Computed values

When Cd3S3TeZn (P3m1, trigonal) is calculated with r2SCAN, the cell volume per atom is 26 A^3/atom. When C3H9Br2ITe (C2/c, monoclinic) is calculated with r2SCAN, the cell volume per atom is 17 A^3/atom. We ran PBEsol on FeGe2 (P4/mmm, tetragonal) (AFM stacking of FM (110) layers) and found that its cell volume per atom is 14 A^3/atom. When Ti6RuGa2 (P-62m) is calculated with MACE-MPA-0 (machine-learned potential), the cell volume per atom is 16 A^3/atom. When NbZn4 (R-3m) is calculated with PBEsol, the cell volume per atom is 15 A^3/atom. We ran PBEsol on Ni4Pd3 (I4/mmm) and found that its cell volume per atom is 12 A^3/atom. When Ge4NbTi2Zr3 (Amm2, orthorhombic) ((100)-plane biaxial strain: +1.6%) is calculated with PBEsol, the cell volume per atom is 18 A^3/atom. We ran PET-MAD-S 1.6 (machine-learned potential) on Li2MgSe4Si (I-42m, tetragonal) and found that its cell volume per atom is 23 A^3/atom. When CrPd3 (I4/mmm, tetragonal) (at 5 gigapascals) is calculated with PBEsol, the cell volume per atom is 14 A^3/atom. We ran MACE-MPA-0 (machine-learned potential) on Cd3Dy (Fm-3m, cubic) (remark: not the ground state) and found that its cell volume per atom is 23 A^3/atom. We ran HISS on Ag2BaSiZn (Imm2, orthorhombic) and found that its cell volume per atom is 23 A^3/atom. When wolframite-type InVO4 (P2/c) (+2% biaxial strain in the (100) plane) is calculated with PBEsol, the cell volume per atom is 11 A^3/atom. Measurements on unstrained InVO4 (Cmcm) find a volume of 13.53 Å³/atom (diffraction).